GGA-PBEsol gives Fe₃Co₅ [Pmm2] (lattice parameters set to Ir₃Co₅ values) a mean nearest-neighbor separation of 2.463 Å and a mean distance d_avg of the 12 nearest atoms from the Fe site of 2.583 Å.
HSE06 gives triclinic Mg₂V₂O₇ (-3% isotropic strain within the (001) plane) (remark: doubtful) a hole eff. mass (directional harmonic avg.) of 3.879 m₀.
TM gives BaSrAu₂S₂Br₂ [P4mm] an electronic DOS in a window of about ±0.2 eV centered on the Fermi energy of 0.424 states/eV per atom.
TPSS predicts that Lu₃AlO₆ [R3] (under 9 GPa pressure) has a calculated electronic band gap of 4.38 eV.
PBEsol+D3 gives K₃SbO₄ [Imm2] (remark: doubtful: it includes the strain energy of another functional's geometry) a formation energy per atom of -1.55 eV per atom.
GGA-PBEsol predicts that NaNbWO₆ [P4̄2₁m] (+1% biaxial strain in (001), no Poisson relaxation) (remark: doubtful) has an electron effective mass m* of 0.85 m₀.
rVV10 gives CO₂-III [Cmce] a calculated electronic band gap of 6.19 eV.
r²SCAN predicts that Ga4Al4AsPSb6 [Cm] (at 6 GPa) has a longest center-to-vertex distance in the Sb coordination polyhedron of 2.600 Å and a dilatation ΔV/V of -8.234 %.
AM05 predicts that K₅PtAgO₂ [P4/mmm] has an average volume per atom of 28.4 Å³ per atom.
r2SCAN+rVV10 gives C₁₈H₄F₄N₄S₄ [P1̄] (under 1 GPa pressure) a calculated min. direct gap of 1.488 eV.
Experiment gives CdO (Fm-3m) an optical gap of 2.3 eV. CAM-B3LYP gives CdO [P6₃mc] a calculated electronic band gap of 3.83 eV.
GGA-PBEsol gives Al2Se3 [I41md] a second-order elastic constant C13 of 9.80 GPa, a second-order elastic constant C33 of 41.57 GPa, a second-order elastic constant C44 of 17.63 GPa, a Poisson's ratio (Voigt–Reuss–Hill average) of 0.255, a polycrystalline longitudinal sound velocity of 3.587 km s⁻¹ and a shear sound speed (polycrystalline) of 2.057 km s⁻¹.
GAM predicts that In4Al2P3As3 [P3m1] has a formation energy per atom of 0.00 eV per atom.
GGA-PBEsol predicts that CrMoPt₂Ni₁₂ [Cmmm] (+3% shear deformation between [001] and [010]) has an electronic DOS in a window of about ±0.4 eV centered on the Fermi energy of 1.419 states/eV per atom, a spin polarization P close to the Fermi level of 14.57 %, a maximum atom-resolved spin moment of 1.551 μB, a strain energy E_s of 1.951 meV atom⁻¹ and a shearing stress of 1.836 GPa.
PBEsol+DMFT gives VW3N5 [Cm] a maximum long-time d-shell magnetic moment in the paramagnetic phase of 0.524 μB, a maximum instantaneous local moment of a d shell of 1.770 μB and a quasi-particle mass in units of the bare band mass of 1.317.
GGA-PBEsol gives VRh [P4/mmm] a second-order elastic constant C13 of 193.4 GPa, a second-order elastic constant C33 of 403.1 GPa, a second-order elastic constant C44 of 136.2 GPa, a Poisson's ratio (Voigt–Reuss–Hill average) of 0.316, a polycrystalline longitudinal sound velocity of 6.454 km s⁻¹ and a shear sound speed (polycrystalline) of 3.346 km s⁻¹.
r²SCAN predicts that MgCr₅Se₈ [F4̄3m] has an average volume per atom of 21.6 Å³ per atom.
Experimentally, C16H2Br2F10N4 (P-1) has a = 4.959, b = 8.559, c = 10.259 Å (single crystal, 100 K, single-crystal X-ray diffraction, on the paper's own axes). HSE06+D3 gives C₁₆H₂Br₂F₁₀N₄ [P1̄] (under 4 GPa pressure) an a of 4.607 Å, a length of lattice vector b of 8.320 Å, a unit-cell edge length c of 9.697 Å, a density of 2.774 g/cm³, a mean nearest-neighbor separation of 1.337 Å and a minimum distance from C to its nearest neighbors of 1.076 Å.
In experiments on In2Te3 (F-43m), the formation enthalpy is -47 kcal/mol (298 K). r2SCAN+D3(BJ) predicts that In2Te3 [P3m1] has a formation energy per atom of -0.16 eV per atom.
r²SCAN predicts that CaCdCu₄O₆ [Pmm2] has a longest center-to-vertex distance in the O coordination polyhedron of 2.020 Å.
PBEsol+U predicts that Sr₃Mg₄Y [P4/mmm] has an electronic DOS in a window of about ±0.2 eV centered on the Fermi energy of 0.929 states/eV per atom.
r2SCAN0 predicts that KNbO₃ [P4mm] (+3.6% shear deformation between [110] and [001]) has a calculated electronic band gap of 4.43 eV.
r²SCAN predicts that W₂IrCo₂Si₄ [P3m1] has a second-order elastic constant C33 of 349.9 GPa, a second-order elastic constant C44 of 81.90 GPa, a Poisson's ratio (Voigt–Reuss–Hill average) of 0.326, a polycrystalline longitudinal sound velocity of 5.753 km s⁻¹, a shear sound speed (polycrystalline) of 2.923 km s⁻¹ and a Debye temperature (elastic) of 399.5 K.
HSE06+BSE predicts that CS₂ [Cmce] (under 2 GPa pressure) has a binding energy E_bind of the lowest momentum-direct exciton of 1.620 eV.
PET-OMat-S (machine-learned potential) predicts that PdMnO₂ [R3̄m] (remark: without LO-TO splitting) has a highest optical phonon frequency at Γ of 539 cm⁻¹.
r²SCAN predicts that YIrAgAl₅ [C2/m] (+1% [010] uniaxial strain) has an average volume per atom of 18.2 Å³ per atom.
WC gives CsKTeSe [P3m1] (-1.2% uniaxial strain along [11-20]) a calculated electronic band gap of 0.62 eV.
MS-B86bl gives TaPd6Zn [P4/mmm] (at 3 GPa) an electronic DOS in a window of about ±0.2 eV centered on the Fermi energy of 0.428 states/eV per atom.
HSE06+BSE predicts that CaY₂ZrO₆ [R3] (+4.5% shear deformation between [0001] and [112̄0]) has a binding energy E_bind of the lowest momentum-direct exciton of 1.046 eV, an E_X (lowest bright state) of 5.467 eV and an index of refraction n at a wavelength of 589 nm accounting for electron-hole attraction of 2.061.
PBEsol+DMFT gives VTi₅C₆ [C2/m] (+0.75% isotropic strain within the (100) plane) a maximum long-time d-shell magnetic moment in the paramagnetic phase of 0.072 μB, a maximum instantaneous local moment of a d shell of 1.701 μB and a quasi-particle mass in units of the bare band mass of 1.089.
r²SCAN predicts that KNaTl₂Cl₈ [I4̄] (remark: doubtful) has a hole eff. mass (directional harmonic avg.) of 2.799 m₀.
PET-OMat-S (machine-learned potential) predicts that CrNi7 [P4/mmm] (remark: without LO-TO splitting) has a highest optical phonon frequency at Γ of 283 cm⁻¹.